| compound | space group | measured | theory | volume [Å³/atom] |
|---|---|---|---|---|
| L21 Co₂FeSi | - | - | HSEsol | 10.8 |
| orthorhombic BaHgS₂ | No. 26 | volume = 27.86 Å³/atom (296 K, diffraction) | BEEF-vdW | 29.5 |
| tetragonal KAg₂PS₄ | No. 121 | volume = 22.56 Å³/atom (diffraction) | BEEF-vdW | 24.0 |
| samarium monoaluminate perovskite | - | volume = 10.46 Å³/atom (diffraction) | r2SCANh | 10.4 |